| Crystal | Symmetry | experimental value | Functional | Result |
|---|---|---|---|---|
| Gd2HfO5 | Pnma | - | DFT-HSE06 | calculated minimum direct band gap 5.47 eV |
| Ba(PF6)2 (barium hexafluorophosphate) | P-421m | - | HSE06+D3 | calculated minimum direct band gap 10.35 eV; density ρ 3.24 g/cm3 |
| Rb3GdSc2O6 | P63/mcm | - | DFT-HSE06 | calculated minimum direct band gap 4.96 eV; calculated electronic band gap Eg with SOC included 4.93 eV |
| CrTaO4 (chromium tantalate) | Cmmm | CrTaO4 (alloy, P42/mnm): band gap 2.82 eV (UV-vis diffuse reflectance) | r2SCAN+U | calculated minimum direct band gap 1.41 eV |
| takedaite (tricalcium diborate) | - | density 3.11 g/cm³ (takedaite, calculated from cell, X-ray) | r2SCAN0 | calculated minimum direct band gap 7.95 eV; density ρ 3.16 g/cm3; energy above the lowest-energy combination of other phases -56 meV/atom |
| BaCaSiO4 | Pnma | - | DFT-HSE06 | calculated minimum direct band gap 6.08 eV |
| MgNi2O3 | R3m | - | r2SCAN+U | calculated minimum direct band gap 3.65 eV |
| orthorhombic zirconium tungstate phosphate | - | - | DFT-HSE06 | calculated minimum direct band gap 5.30 eV; calculated electronic band gap Eg with SOC included 5.28 eV |
| LiMgAlP2 | P21/c | - | DFT-HSE06 | calculated minimum direct band gap 2.38 eV |
| ZnO (zinc(II) oxide) | Cmmm | ZnO (P63mc): band gap 3.2 eV (300 K) | DFT-HSE06 | calculated minimum direct band gap 2.41 eV |
| ScAlV2O6 | R3 | - | DFT-HSE06 | calculated minimum direct band gap 2.87 eV; density ρ 4.48 g/cm3; energy above the lowest-energy combination of other phases 52 meV/atom |
| PbPoO3 | P21/c | - | DFT-HSE06 | calculated minimum direct band gap 3.26 eV |